Computed values

AlB2-type TiB2 [P6/mmm], at a pressure of 4 GPa; DFT (PBEsol); lowest optical phonon frequency at Γ (imaginary shown as negative) 536.9 1/cm
InAl6N7 [R-3m], at a pressure of 6 GPa; DFT (PBEsol); volume per atom 8.7 Å3/atom
LaAsO4 [I41/amd], at a pressure of 4 GPa; HSE06+D3(BJ)-ATM; calculated energy gap 6.12 eV
CuAl [P4/mmm]; DFT (r2SCAN) (remark: doubtful); Fermi-surface average of vF 9.342 10⁵ m/s
PtZrSe4 [P-3m1], -1% [11-20] uniaxial strain; PBE+D3(BJ); electronic DOS in a window of about ±0.2 eV centered on the Fermi energy 0.175 states/eV per atom; strain energy 0.827 meV/atom; longitudinal stress in uniaxial tension (+) or compression (−) -1.162 GPa
AlTi2Co [R3m]; EAM (force field) (remark: doubtful: it relaxed to a cell whose proportions differ from the given one's by over 8%); elastic stiffness constant C44 29.50 GPa; VRH Poisson's ratio 0.337; longitudinal sound velocity vl (polycrystalline) 5.572 km/s; transverse sound velocity vt of the polycrystalline aggregate 2.765 km/s; θD from the mean sound velocity 367.5 K
ordered WS1.5Se0.5, sheet, uniaxially strained in-plane by +1%, normal to a shortest lattice vector; Stillinger-Weber (force field); strain energy 1.109 meV/atom; σ2D (uniaxial, tensile positive) 1.215 N/m
GeSi2O6 [C2], +0.5% [010] uniaxial strain; rigid-ion Morse (force field); volume per atom 13.8 Å3/atom
ordered InP0.25As0.75 [R3m]; hybrid DFT (HSE06); calculated energy gap 0.58 eV
ZrTi2CaO6 [Fm-3m]; DFT (PBEsol); electronic DOS in a window of about ±0.2 eV centered on the Fermi energy 0.526 states/eV per atom
Hf3Si3N8 [R3]; PET-OMat-S+D3(BJ) (machine-learned potential); volume per atom 11.6 Å3/atom
NaAgO [I4/mmm], started as I-4m2; DFT (PBEsol) (remark: without LO-TO splitting); maximum zone-center phonon frequency (no LO-TO splitting) 513 1/cm
PdFe3B2 [Fmm2]; PET-OMat-S (machine-learned potential); volume per atom 9.9 Å3/atom
ordered Sn0.25Ge0.75S [Pm]; DFT (PBE); direction-averaged hole mass mh (harmonic mean) 0.442 m_e
Ga6FeGd4Ge6 [Im-3m]; PBE+U; magnetization M 0.00 μ_B/atom
TiCl4 [P2/c]; r2SCAN+D3(BJ); volume per atom 24.5 Å3/atom; vs experiment: TiCl4 (P21/c): volume 29.62 Å³/atom (150 K, diffraction)